First-principles data

At the DFT (LDA) level, hexagonal NpAlGa (P6_3/mmc, #194) shows a volume of 17.2 Å³ per atom.
According to SOGGA, cubic IrPd3 (Pm-3m, #221) has an energy of formation of 0.13 eV per atom.
According to PET-MAD-S 1.6 (machine-learned potential), PbHfSe3 (Amm2) has an energy of formation of -1.01 eV per atom.
According to DFT-PBEsol, rhombohedral Cd4PbTe5 (R-3m, #166) (remark: doubtful) has a density of states within about 0.2 eV of the Fermi level of 0.313 states/eV per atom.
At the DFT-PBEsol level, tetragonal SrCaF4 (P4/mmm, #123) (-3% biaxial strain in the (001) plane) shows a volume of 14.0 Å³ per atom.
When ZnMoO4 (P-1) is measured, the formation enthalpy is -1139.7 kJ/mol. At the DFT-r2SCAN level, β-zinc molybdate shows an energy of formation of -2.02 eV per atom.
At the DFT (LDA) level, orthorhombic Fe2Co3PdNi2 (Cmmm, #65) shows a bulk modulus of 249 GPa.
At the r2SCAN+SOC level, orthorhombic NbWCu2Rh2 (Imm2, #44) shows a volume of 14.1 Å³ per atom.
According to r2SCAN+D3(BJ), monoclinic Bi2Sb2SeTe5 (Cm, #8) (+3% shear strain between [100] and [010]) has a mean distance to the nearest neighbour of 3.009 Å, a shortest distance from Te to its first shell of neighbours of 2.974 Å and a longest distance from Te to its first shell of neighbours of 3.240 Å.
According to MACE-MPA-0+D3(BJ) (machine-learned potential), orthorhombic Cs4Ag2AsSb (Amm2, #38) has an energy of formation of -0.35 eV per atom.
According to DFT-r2SCAN, CoNiIn12 (I4/mmm) (-0.75% biaxial strain in the (110) plane) has a lattice constant a of 6.335 Å, a lattice constant c of 16.01 Å, a density of 7.729 g/cm³, a mean distance to the nearest neighbour of 2.824 Å, a shortest distance from In to its first shell of neighbours of 2.678 Å and a longest distance from In to its first shell of neighbours of 3.383 Å.
At the rVV10 level, monoclinic C6N6S3 (P2_1/m, #11) (remark: doubtful) shows a hole mass (harmonic mean over directions) of 3.059 m_e.
At the DFT-PBEsol level, cubic MgZr3P (Pm-3m, #221) shows a lowest optical phonon at the zone centre (negative if imaginary) of 57.50 cm⁻¹.
As measured, C2H8N2 (P21/c) at ambient pressure has a volume of 7.19 Å³/atom (296 K, diffraction). According to rVV10, monoclinic C2H8N2 (P2_1/c, #14) (at 2 GPa) has a volume of 6.3 Å³ per atom.
At the DFT-PBEsol level, tetragonal RuSe2 (ruthenium diselenide) (P4_2/mnm, #136) (remark: doubtful: the average over energy may be far from the value at the Fermi level itself, and can even change the other way) shows a density of states within about 0.2 eV of the Fermi level of 0.481 states/eV per atom.
At the DFT-PBEsol level, trigonal IrCoCu2Al6 (P3m1, #156) (+4.5% shear strain between [0001] and [1-100]) shows a density of states within about 0.2 eV of the Fermi level of 0.265 states/eV per atom, an energy relative to the unstrained cell of 7.730 meV/atom and a shear stress of 3.689 GPa.